First-principles data

barium zinc oxide (Cmcm) by rev-vdW-DF2 (remark: doubtful: it includes the strain energy of another functional's geometry) → formation energy -2.2 eV per atom
ordered In0.8Ga0.2P (I-4), -1.5% uniaxial strain along [100] by LDA → strain energy per atom 1.251 meV atom⁻¹, σ (uniaxial, tension positive) -1.112 GPa
LaIrSi (P4/nmm) by SCAN (remark: doubtful: it includes the strain energy of another functional's geometry) → formation energy -1.1 eV per atom
In2GaAlSbAs3 (P1) by rev-vdW-DF2 → formation energy referenced to the I-4 phases of In2GaAlAs4 and In2GaAlSb4 14.13 meV atom⁻¹
ReSn4 (I4/mmm) by optPBE-vdW → formation energy 0.3 eV per atom
K4Pd2Te3Se (Cm) by HSE06 (remark: doubtful: it includes the strain energy of another functional's geometry) → formation energy referenced to the Immm phases of K2PdSe2 and K2PdTe2 9.451 meV atom⁻¹
ScAuS2 (P3m1) by optB88-vdW → lowest ω_opt(Γ) (< 0 if imaginary) -73.32 1/cm
MoSi2-type Ti2Pd, +1.5% biaxial strain in the (110) plane by HSE06 → atomic volume 16 Å^3/atom; vs measured: unstrained Ti2Pd (I4/mmm): volume = 16.00 Å³/atom (diffraction)
Al4AsS3 (I4/mmm), +3.6% uniaxial strain along [001], other dimensions held by HSEsol → computed electronic band gap 0.0 eV
NaGaAs (C2/m), -1% biaxial strain in the (001) plane by PBEsol → atomic volume 23 Å^3/atom
MgCdZn3S5 (R3m), +1% biaxial strain in the (0001) plane by r2SCAN+D4 → atomic volume 21 Å^3/atom
Mo3S3Se2Te (Cm), +1.5% biaxial strain in the (001) plane by GFN1-xTB (tight binding) (remark: doubtful: it relaxed to a cell whose proportions differ from the given one's by over 8%) → atomic volume 19 Å^3/atom
ordered Al0.5In0.5N (Pmc21) by AM05 → computed electronic band gap 1.4 eV; vs measured: Al0.5In0.5N (alloy, wurtzite, P63mc): optical gap = 2.56 eV (film, sputtered on sapphire, degenerate n-type 10^20-10^21 cm-3, Burstein-Moss shifted)
Ti2WIn (P4/mmm) by RPA@r2SCAN (remark: doubtful: it includes the strain energy of another functional's geometry) → formation energy -0.2 eV per atom
In3GaSe4I4 (P1) by GW (G0W0@r2SCAN) → computed electronic band gap 2.7 eV
In3AlP2As2 (P3m1), -4.5% uniaxial strain along [1-100] by RS-DDH+SOC → computed electronic band gap 0.8 eV
ordered W0.5Mo0.5Pt (Pmmm) by optPBE-vdW → formation energy -0.2 eV per atom
Fe8SbAs2P (Imm2) by WC → average DOS within approximately ±0.4 eV of the Fermi level 0.966 states/eV per atom, degree of spin polarisation around E_F -48.31 %, largest single-site spin moment (m_max) 2.370 μ_B
AlB2-type niobium diboride (P6/mmm), +3.6% shear strain between [11-20] and [0001] by HSE06 → lowest ω_opt(Γ) (< 0 if imaginary) 413.1 1/cm
CsKZrF6 (P312) by WC (remark: doubtful: it includes the strain energy of another functional's geometry) → formation energy -3.4 eV per atom
indium orthoarsenate (Cmcm) by HSE06 → atomic volume 13 Å^3/atom
TaV3P2 (I4mm) by HSE12s → average DOS within approximately ±0.2 eV of the Fermi level 0.398 states/eV per atom
Sn2SSeTe2 (P3m1) by rVV10 (remark: doubtful: it relaxed to a cell whose proportions differ from the given one's by over 8%) → average DOS within approximately ±0.2 eV of the Fermi level 0.426 states/eV per atom, arithmetic mean of the Voigt and Reuss shear moduli 10.86 GPa, VRH-averaged elastic modulus E 29.88 GPa, elastic tensor component C11 66.08 GPa, elastic tensor component C12 37.15 GPa, elastic tensor component C13 31.92 GPa
BiGaWO6 (P312) by r2SCAN+D3(BJ) → lowest ω_opt(Γ) (< 0 if imaginary) -75.99 1/cm, relative permittivity ε_r (electronic contribution, averaged over directions) 5.856, direction-averaged n(0) 2.420, refractive index difference n_e − n_o 0.036
Hf2Nb2CN3 (P4/mmm) by HSE06 → average DOS within approximately ±0.2 eV of the Fermi level 0.337 states/eV per atom
LuCoPO (P4/nmm), +1.5% biaxial strain in the (001) plane by rMS-RPBEl → average DOS within approximately ±0.2 eV of the Fermi level 0.214 states/eV per atom, degree of spin polarisation around E_F 32.58 %, largest single-site spin moment (m_max) 0.544 μ_B
Nd3SrN (Pm-3m) by HISS → computed electronic band gap 0.0 eV
Y2SiSe (P4/mmm) by PBEsol → elastic tensor component C13 20.41 GPa, elastic tensor component C33 204.2 GPa, elastic tensor component C44 34.54 GPa, free-carrier plasma energy averaged over all directions 3.096 eV, free-carrier plasma energy in the ab plane 3.051 eV, Drude plasma energy ħω_p along the c axis 3.185 eV
Mg2RuCd (Imm2), on the lattice of Mg2RuIn by r²SCAN → mean NN distance 2.775 Å, ⟨d⟩ from the Cd site to its 14 NNs 3.031 Å
NiWO4 (P2/c), +3% biaxial strain in the (100) plane by HSE06 (remark: not the ground state) → longest W–X distance (X = first-shell neighbor) 2.139 Å, perpendicular strain ε_⊥ along the (100) normal -2.729 %
Al4P2AsSb (R3m) by PET-OMAD-S (machine-learned potential) → bulk modulus K 68 GPa
Sc2VPO8 (I-4m2) by SCAN+rVV10 → hole eff. mass (directional harmonic avg.) 5.082 m₀, formation energy referenced to the I41/amd phases of ScVO4 and ScPO4 8.518 meV atom⁻¹